CAM-B3LYP predicts that ilmenite FeTiO3 in R-3 (on the r2SCAN+U structure) has a computed electronic band gap of 5.87 eV.
vdW-DF-cx gives antifluorite Li2S in Fm-3m, no. 225 a computed electronic band gap of 3.35 eV.
vdW-DF-cx gives As2 Mn2 Sr1 in P-3m1, no. 164 an E_f of -0.56 eV per atom.
r2SCAN meta-GGA gives Lu5Sn3 in P63/mcm an E_f of -0.74 eV per atom.
LAK gives Ca3 O6 W1 in P2_1/c, no. 14 a cell length a of 5.558 Å, a lattice constant b of 5.835 Å, a lattice parameter c of 9.746 Å and an angle between the a and c axes of 124.48 °. Experiment gives Ca3 O6 W1 (P21/c) a = 5.546, b = 5.809 Å (powder X-ray diffraction, on the paper's own axes).
DFT (PBEsol) predicts that orthorhombic BaBr2 has an E_f of -2.25 eV per atom. Experimentally, it has a formation enthalpy of -2.616 eV/atom (298 K).
revTPSS gives Ag1 Cs2 F4 in Cmce, no. 64 a net magnetic moment μ of 0.14 μB/atom. Experimentally, it has a saturation moment per atom of 0.1286 μB (saturation magnetization).
PBE0 gives iron pyrite (FeS2) a modulus of elasticity in shear (isotropic) of 140 GPa, an orientation-averaged Young's modulus of 310 GPa, a Poisson's ratio (polycrystalline average) of 0.110, an elastic stiffness coefficient c11 of 367 GPa, an elastic stiffness coefficient c12 of 14.9 GPa and an elastic stiffness coefficient c13 of 14.9 GPa. In the lab, it shows a shear modulus of 125.7 GPa (295 K, Voigt-Reuss-Hill average of measured elastic constants), a Young's modulus of 286.8 GPa (pyrite, 298 K, average value), a Poisson's ratio of 0.15 (pyrite), a C11 of 379 GPa (single crystal, ultrasonic) and a C12 of 32 GPa (single crystal, x-ray thermal diffuse scattering).
an optimally tuned hybrid with spin-orbit coupling predicts that monoclinic Cu2GeS3 in Cc (on the r2SCAN structure) has a computed electronic band gap of 1.16 eV. When it is measured, the band gap is 1.65 eV (powder, 295 K, quantum-efficiency edge).
HSE06+D3 gives Ce1 Cu2 Si2 in I4/mmm, no. 139 a volume of 15.8 Å3/atom. Experimentally, it has a volume of 16.59 Å³/atom (198 K, diffraction).
HSEsol gives Ba2 In1 Se5 Sm1 in Cmc2_1, no. 36 (remark: 4f levels left out) a computed electronic band gap of 1.94 eV.
HSE06 hybrid DFT predicts that sillenite Bi12SiO20 has a modulus of elasticity in shear (isotropic) of 25.0 GPa, an orientation-averaged Young's modulus of 65.4 GPa, a Poisson's ratio (polycrystalline average) of 0.310, an elastic stiffness coefficient c11 of 118 GPa, an elastic stiffness coefficient c12 of 26.7 GPa and an elastic stiffness coefficient c13 of 26.7 GPa. Experiment gives Bi12SiO20 (I23) a shear modulus of 33 GPa, a Young's modulus of 84 GPa, a Poisson's ratio of 0.28, a C11 of 129.8 GPa (cubic, single crystal, 298 K) and a C12 of 30.2 GPa.
r²SCANh predicts that chalcopyrite AgFeSe2 in I-42d has a volume of 24.2 Å3/atom.
revPBE gives cristobalite-type BPO4 in I-4 an E_f of -2.13 eV per atom.
DFT (PBE) predicts that C40 VSi2 in P6_422, no. 181 has a volume of 12.8 Å3/atom. As measured, it has a volume of 12.82 Å³/atom (diffraction).
r²SCANh gives 211 MAX phase Ti2AlC a net magnetic moment μ of 0.06 μB/atom.